DFT results

We ran r2SCAN on the Ta-V-Rh-Ni compound Ta$_{5}$VRhNi (P1) (P1 ordered phase, 50% dissimilar pairs) and found that its volume is 16.0 Å³ per atom.
When the Rh-Pt compound Rh$_{3}$Pt$_{4}$ (Immm) (at 8 GPa) is calculated with SevenNet-l3i5 (machine-learned potential), the volume is 14.7 Å³ per atom.
We ran PET-OMAD-S (machine-learned potential) on Mg3In2Ge3 (Immm) and found that its volume is 20.8 Å³ per atom.
When the Co-Cu-Al compound Co$_{2}$Cu$_{2}$Al$_{3}$ (I4mm) is calculated with PBEsol, the volume is 11.8 Å³ per atom.
We ran CHGNet 0.3.0 (machine-learned potential) on Hf$_{2}$NiCu$_{3}$AlGa (P3m1) and found that its volume is 15.1 Å³ per atom.
When Li$_{2}$ZnBr$_{2}$I$_{2}$ (P1) is calculated with PBEsol, the volume is 30.0 Å³ per atom.
When Ag$_{2}$SnSbTe$_{4}$ (P2/m) is calculated with r2SCAN, the volume is 28.0 Å³ per atom.
We ran rev-vdW-DF2 on InGaAlTe3 (Cm) and found that its volume is 32.5 Å³ per atom.
We ran MS1 on GaAl$_{3}$SbAs$_{3}$ (P3m1) and found that its volume is 24.8 Å³ per atom.
We ran PBEsol on In$_{2}$GaAlN$_{4}$ (indium gallium aluminum nitride) (Amm2) (-0.5% uniaxial deformation along [100]) and found that its volume is 13.0 Å³ per atom.
When NaCa3Ta4N8 (R-3m) (+0.75% uniaxial strain along [11-20]) is calculated with r2SCAN, the volume is 12.0 Å³ per atom.
We ran PBEsol on Ga$_{5}$AlN$_{4}$Sb$_{2}$ (P3m1) and found that its volume is 15.9 Å³ per atom.
When Sc$_{3}$BiS$_{2}$ (scandium bismuth sulfide) (Immm) is calculated with r2SCAN, the volume is 20.9 Å³ per atom.
When the Mn-Cu compound Mn$_{3}$Cu (Pmmn) (-0.75% uniaxial deformation along [001]) is calculated with PBEsol (remark: doubtful), the volume is 10.6 Å³ per atom.
When In$_{2}$GeTe (I$\bar{4}$2d) is calculated with PBEsol, the volume is 32.2 Å³ per atom.
We ran MACE-MPA-0 (machine-learned potential) on Na$_{2}$SnCl$_{4}$I$_{2}$ (I4/mmm) and found that its volume is 31.7 Å³ per atom.
When K$_{2}$InBr$_{4}$Cl (I4mm) is calculated with r2SCAN, the volume is 35.9 Å³ per atom.
We ran PBEsol on Sc$_{2}$TaNbO$_{8}$ (scandium tantalum niobium oxide) (P2) and found that its volume is 11.6 Å³ per atom.
When AuAsSe (P2$_{1}$/m) is calculated with r2SCAN, the volume is 20.8 Å³ per atom.
We ran HSE06 on inverse perovskite Ti$_{3}$InN and found that its volume is 14.4 Å³ per atom.
We ran r2SCAN on Pb5Se3Te2 (C2/m) (at 1.5 GPa) and found that its volume is 30.6 Å³ per atom.
We ran r²SCAN+D3(BJ) on Mo2VReS8 (Imm2) (+2.4% biaxial strain in the (010) plane) and found that its volume is 18.2 Å³ per atom.
When the Mo-Fe-Pt compound MoFe$_{2}$Pt (I$\bar{4}$m2) is calculated with LDA, the volume is 12.5 Å³ per atom.
We ran r2SCAN on LaInHgS3 (Cmcm) (uniaxially strained by -0.5% along [100]) and found that its volume is 28.3 Å³ per atom.
We ran r2SCAN on Pd$_{3}$Ge$_{4}$ (palladium germanide) (C2/m) and found that its volume is 17.1 Å³ per atom.
We ran PET-OMat-S (machine-learned potential) on Pt$_{2}$NbGe$_{2}$ (platinum niobium germanide) (I4/mmm) and found that its volume is 17.0 Å³ per atom.
When CoCrF$_{6}$ (cobalt chromium fluoride) (R$\bar{3}$) is calculated with SOGGA11, the volume is 14.2 Å³ per atom.
We ran PET-MAD-S 1.6 (machine-learned potential) on Ag$_{8}$Ge (silver germanide) (I4/mmm) and found that its volume is 17.5 Å³ per atom.
When Li2SrNb2O7 (I4/mmm) (+0.5% biaxial strain in the (001) plane) is calculated with PET-MAD-S 1.6 (machine-learned potential), the volume is 11.8 Å³ per atom. In the lab, unstrained Li2SrNb2O7 (I4/mmm) shows a volume of 11.76 Å³/atom (diffraction).
We ran PBEsol on FeCo4Pd2Pt3 (Pmm2) and found that its volume is 12.9 Å³ per atom.
We ran EAM (force field) on CoPtCu5 (R3m) and found that its volume is 12.0 Å³ per atom.
We ran MACE-MPA-0 (machine-learned potential) on Nb$_{7}$Si (niobium silicide) (I4/mmm) and found that its volume is 17.4 Å³ per atom.